| Formula | Space group | System | Theory | Remark | Result | lab value |
|---|---|---|---|---|---|---|
| (001) Ni6AuZn5 surface | P2/m, No. 10 | d_slab = 6.2 Å | BEEF-vdW | doubtful: the cell's symmetry or starting geometry may have kept it from a lower structure | work function Φ 4.96 eV | - |
| (010) Zr2N2O surface | C2/m, No. 12 | d_slab = 8.5 Å | PBEsol | - | ionization potential (IP) 4.59 eV | - |
| (001) Pd2B surface | Pnnm, No. 58 | d_slab = 7.8 Å | r2SCAN+SOC | - | D(E) averaged from about 0.2 eV below to about 0.2 eV above E_F 0.406 states/eV per atom | - |
| alpha-molybdic anhydride | - | arsenic substituting for molybdenum, 25% As doping | r2SCAN | - | total spin moment per cell 1 μB; maximum local spin moment 0.645 μB | - |
| MnIr3Al2 | P4/mmm | neutral Al vacancy, 24-atom cell | LDA | - | D(E) averaged from about 0.4 eV below to about 0.4 eV above E_F 0.546 states/eV per atom; DOS spin polarization near E_F -2.57 %; total spin moment per cell 0.448 μB; maximum local spin moment 3.343 μB | - |
| K2Li2SSe | P4mm | N substituting for S, 1 in 4 | r2SCAN+rVV10 | doubtful: it includes the strain energy of another functional's geometry | ΔE_sub 5.30 eV | - |
| Ca2Cu3NiAs4 | P-4m2, No. 115 | neutral arsenic vacancy (site 3 of 3), 30-atom simulation cell | r2SCAN | - | mean outward relaxation of the nearest neighbours around the defect -0.304 Å; maximum host-atom displacement 0.828 Å | - |
| BiTeSe4 | P2/m, No. 10 | atomically thin sheet, 4-layer slab | r2SCAN+D3(BJ) | - | avg. NN distance r_NN 2.811 Å; out-of-plane distance between the outermost atoms 21.75 Å; mean layer spacing 6.115 Å | - |
| Fe-langasite Ba3Fe3Si2TaO14 | - | neutral tantalum-on-iron antisite, 46-atom simulation cell | PBEsol | not the ground state | total spin moment per cell 23 μB; maximum local spin moment 3.631 μB | - |
| D022 NbPd3 | I4/mmm | Ge substituting for Nb, 1 in 9 | PBEsol | - | ΔE_sub 0.49 eV | - |
| Cr2Co | I4/mmm, No. 139 | manganese substituting for cobalt, substitution level 1/9 | PBEsol | - | ΔE_sub 0.48 eV | - |
| HfZrAsP | R3m, No. 160 | neutral nitrogen in an interstitial position, 28-atom simulation cell | PBEsol | - | D(E) averaged from about 0.4 eV below to about 0.4 eV above E_F 0.227 states/eV per atom | - |
| (001) Tl2CdGeS4 surface | I-42m, No. 121 | d_slab = 13.0 Å | PBEsol | - | γ_surf 0.82 J/m^2 | - |
| (10-11) BaMg2Ag2Ga2 surface | R-3m, No. 166 | d_slab = 11.6 Å | HISS | - | work function Φ 3.37 eV | - |
| delafossite YCuO2 | R-3m | P substituting for O, 1 in 26 | PBEsol | - | ΔE_sub 5.90 eV | - |
| (100) ScZrS surface | P4/nmm, No. 129 | d_slab = 3.6 Å | PBEsol | - | calculated band gap E_g 0.00 eV | - |
| Ti2Ag | I4/mmm, No. 139 | indium substituting for titanium, substitution level 1/18 | optPBE-vdW | - | D(E) averaged from about 0.4 eV below to about 0.4 eV above E_F 0.851 states/eV per atom | - |
| Ba5Pt2In | Fmmm, No. 69 | germanium substituting for indium, substitution level 1/4 | PET-OMat-S (machine-learned potential) | - | ΔE_sub -0.22 eV | - |
| SrGe2O5 | P-1, No. 2 | - | HSE06 | - | median photon energy hν for optical transitions 11.76 eV | - |
| Ti2PtAl3 | Cmmm | (100) surface, 9.5 Å film | r2SCAN | - | work function Φ 4.06 eV | - |
| (110) MgGa2 surface | I4/mmm, No. 139 | d_slab = 4.3 Å | HSE06 | - | work function Φ 4.15 eV | - |
| W3Mo3Al2 | R32, No. 155 | - | r2SCAN | - | length of lattice vector a 7.013 Å; lattice parameter c 8.591 Å | - |
| (010) Sr2Pb surface | Pnma, No. 62 | d_slab = 10.9 Å | PET-OMat-S (machine-learned potential) | - | γ_surf 0.48 J/m^2 | - |
| (010) Nb2AsP surface | Imm2, No. 44 | d_slab = 10.2 Å | rMS-RPBEl | - | D(E) averaged from about 0.2 eV below to about 0.2 eV above E_F 0.579 states/eV per atom | - |
| Sc6Al2O | Fm-3m, No. 225 | - | optPBE-vdW | - | D(E) averaged from about 0.2 eV below to about 0.2 eV above E_F 1.025 states/eV per atom | - |
| ZrV3C4 | R-3m, No. 166 | neutral carbon vacancy (next to 3 V and 3 Zr), 32-atom cell, μ_i = μ_i(pure element) | r2SCAN | - | defect formation energy 0.52 eV | - |
| (110) double perovskite Ba2CdTeO6 surface | - | d_slab = 5.9 Å | HISS+SOC | - | calculated minimum vertical band gap 3.242 eV | bulk Ba2CdTeO6 (I4/m): band gap 3.3 eV (powder, diffuse reflectance) |
| In3Ga5P2Sb6 | Pmm2, No. 25 | - | r2SCAN | - | length of lattice vector a 4.314 Å; b lattice parameter 4.329 Å; lattice parameter c 24.62 Å | - |
| MgYAl4 | P-3m1, No. 164 | tin substituting for magnesium, substitution level 1/6 | HISS+SOC | - | D(E) averaged from about 0.4 eV below to about 0.4 eV above E_F 0.372 states/eV per atom | - |
| ZrTiN2 | P4mm, No. 99 | molybdenum substituting for zirconium (site 4 of 4), 12.5% Mo doping | PBEsol | - | D(E) averaged from about 0.4 eV below to about 0.4 eV above E_F 0.431 states/eV per atom | - |
| ZrPt2S6 | C2/m, No. 12 | atomically thin sheet, 1-layer | rVV10 | - | formation energy from the elements -0.73 eV atom⁻¹ | - |
| La2ZnGe | Fm-3m, No. 225 | gadolinium substituting for lanthanum, substitution level 1/16 | HSE06 | - | D(E) averaged from about 0.4 eV below to about 0.4 eV above E_F 0.517 states/eV per atom; DOS spin polarization near E_F 0.84 %; total spin moment per cell 7.272 μB; maximum local spin moment 7.323 μB | - |